At the HSE06@PBE level, Ge4N4OS in Cm (-1% equibiaxial strain in (001)) shows a computed band gap of 4.17 eV.

At the r²SCAN+rVV10 level, Cs2PbZnBr6 in Pmm2 shows a computed band gap of 2.40 eV.

At the PBE level, β-FeP4 in C2/c shows a computed band gap of 0.88 eV. Experimentally, FeP4 (monoclinic, P21/c) has a band gap of 0.32 eV (300 K, thermal gap, twice the resistivity activation energy, resistivity vs temperature).

At the LDA level, Ti3TaNi2Al6 in P2/m shows a computed band gap of 0.00 eV.

At the GW (G0W0 from PBEsol) level, LiI in P63mc shows a computed band gap of 6.48 eV. As measured, LiI (P63mc) has an optical gap of 6.12 eV (film, exciton spectrum).

According to r²SCAN+rVV10, L11 NiCu has a computed band gap of 0.00 eV.

According to HSE06, Na2ZnO2 in P21/c has a computed band gap of 2.94 eV.

At the r2SCAN level, Li2F3 in R-3c shows a computed band gap of 0.00 eV.